DFT results

According to HSE, CsRbS3Si [C2/m] has a calculated smallest direct band-gap energy Eg,dir of 4.02 eV and a calculated E_gap with SO coupling of 3.99 eV.
At the HSE level, rhombohedral F3Sc [R-3c] shows a calculated smallest direct band-gap energy Eg,dir of 8.90 eV and a calculated E_gap with SO coupling of 8.88 eV.
At the HSE level, tetragonal CrF3K shows a calculated smallest direct band-gap energy Eg,dir of 3.53 eV.
According to HSE, C10H8CoN14 [C2/c] has a calculated smallest direct band-gap energy Eg,dir of 3.50 eV.
According to r²SCAN+U, AmO8P2V [C2/m] has a calculated smallest direct band-gap energy Eg,dir of 0.62 eV and a calculated E_gap with SO coupling of 0.56 eV.
According to HSE, strontium calcium titanium sulfide (Sr3Ca3TiS8) [R-3m] has a calculated smallest direct band-gap energy Eg,dir of 2.56 eV and a calculated E_gap with SO coupling of 2.53 eV.
At the r²SCAN+rVV10 level, strontium neptunium bromide (SrNpBr6) [R-3] shows a calculated smallest direct band-gap energy Eg,dir of 1.67 eV and a calculated E_gap with SO coupling of 1.45 eV.
According to HSE, lithium protactinium iodide (Li3PaI7) [Cm] has a calculated smallest direct band-gap energy Eg,dir of 3.22 eV.
According to HSE, ClInS4Sb2 [C2/m] has a calculated smallest direct band-gap energy Eg,dir of 2.25 eV, a calculated E_gap with SO coupling of 2.14 eV and a calculated min. direct gap (incl. SOC) of 2.19 eV. In the lab, it shows a band gap of 1.8 eV (UV-vis diffuse reflectance).
At the HSE level, Br2FInSn [P2_1/m] shows a calculated smallest direct band-gap energy Eg,dir of 2.89 eV, a calculated E_gap with SO coupling of 2.71 eV and a calculated min. direct gap (incl. SOC) of 2.86 eV.
According to HSE, calcium actinium rhodium oxide (CaAc2RhO6) [P2_1/c] has a calculated smallest direct band-gap energy Eg,dir of 1.69 eV.
According to HSE, ClF4Ir [P2_1] has a calculated smallest direct band-gap energy Eg,dir of 1.60 eV.